First-principles data

Measurements on CdO (Fm-3m) find a volume of 12.95 Å³/atom (diffraction). Within PET-OMAD-S (machine-learned potential), wurtzite cadmium monoxide is found to have an average volume per atom of 16.2 Å3/atom. When unstrained Cu2SiS3 (Cc) is measured, the band gap is 2.56 eV (powder). monoclinic Cu2SiS3 (under biaxial strain of -1.5% in the (001) plane) was studied in B3LYP, where its theoretical electronic band gap equals 2.79 eV. Within r²SCAN+rVV10, HfTiAl2 (space group P4/mmm) is found to have a theoretical electronic band gap of 0.00 eV. Within PBEsol, Sc3C2 (space group R-3m) (on the lattice of Sc3N2) (remark: without LO-TO splitting) is found to have a maximum zone-center phonon frequency (no LO-TO splitting) of 649 cm⁻¹. Within LDA, Ru3Mo3Al2 (space group R32) is found to have an enthalpy of formation of -0.17 eV/atom. hafnium zirconium vanadium nitride (HfZr2VN2) (space group Amm2, no. 38) was studied in MACE-MPA-0 (machine-learned potential), where its average volume per atom equals 14.6 Å3/atom. Within r2SCAN, AgY2AsTe2 (space group I-4m2, no. 119) (using the AgIn2AsTe2 cell parameters) is found to have a theoretical electronic band gap of 0.69 eV. Na3TeF (space group Pm-3m, no. 221) (-2.4% equibiaxial strain in (001), other strain components zero) was studied in LDA, where its lowest optical-branch frequency at the BZ center (negative for an imaginary mode) equals 124.8 cm⁻¹. beryllium mercury sulfide (Be4HgS5) (space group R3m, no. 160) was studied in PET-MAD-S 1.6 (machine-learned potential), where its G_Hill equals 49.33 GPa, its E_Hill equals 123.4 GPa, its elastic stiffness constant C11 equals 145.1 GPa, its elastic stiffness constant C12 equals 44.11 GPa, its elastic stiffness constant C13 equals 42.99 GPa and its elastic stiffness constant C33 equals 200.8 GPa. Within r2SCAN, CaPdO3 (space group P6322) is found to have an enthalpy of formation of -1.68 eV/atom. Sn2GePb5 (space group R3m, no. 160) was studied in PBEsol (remark: without LO-TO splitting), where its maximum zone-center phonon frequency (no LO-TO splitting) equals 181 cm⁻¹. Ga7PSb6 (space group I-4m2, no. 119) (using the Al7PSb6 cell parameters) was studied in M06-2X (remark: doubtful), where its theoretical minimum direct energy gap equals 2.951 eV.